{"formula": "A15 Nb₃Ge", "xc": "RPBE", "magnetic moment per atom [μB per atom]": 0.00}
{"formula": "T′-Nd2CuO4", "sg": "I4/mmm", "xc": "PBE", "remark": "4f moments left out", "magnetic moment per atom [μB per atom]": 0.00}
{"formula": "Yb₂CdS₄ (ytterbium cadmium sulfide)", "sg": "Fd-3m, cubic", "xc": "revTPSS", "magnetic moment per atom [μB per atom]": 0.23}
{"formula": "face-centered cubic Ir", "xc": "optB86b-vdW", "magnetic moment per atom [μB per atom]": 0.00}
{"formula": "FeSO₄", "sg": "Pnma, orthorhombic", "xc": "LAK", "remark": "in its own antiferromagnetic order", "magnetic moment per atom [μB per atom]": 0.00}
{"formula": "Ce-In compound CeIn₃", "sg": "Pm-3m, cubic", "xc": "HSE06", "remark": "in its own antiferromagnetic order", "magnetic moment per atom [μB per atom]": 0.00}
{"formula": "Gd-Pt compound GdPt", "sg": "Pnma, orthorhombic", "xc": "r2SCAN", "magnetic moment per atom [μB per atom]": 3.63, "experimental value": "net moment 3.35 μB/atom (at 4.2 K, from the spontaneous magnetisation)"}
{"formula": "USi3", "sg": "Pm-3m", "xc": "LDA", "magnetic moment per atom [μB per atom]": 0.00}
{"formula": "cubic Laves phase NbCr₂", "xc": "LAK", "remark": "in its own antiferromagnetic order", "magnetic moment per atom [μB per atom]": 0.00}
{"formula": "Pt", "sg": "Fm-3m, cubic", "xc": "LDA", "magnetic moment per atom [μB per atom]": 0.00}
{"formula": "cubic Gd₂O₃", "xc": "vdW-DF-cx", "magnetic moment per atom [μB per atom]": 0.00}
{"formula": "CaFeSi₂O₆ hedenbergite", "xc": "BLYP", "remark": "in its own antiferromagnetic order", "magnetic moment per atom [μB per atom]": 0.00}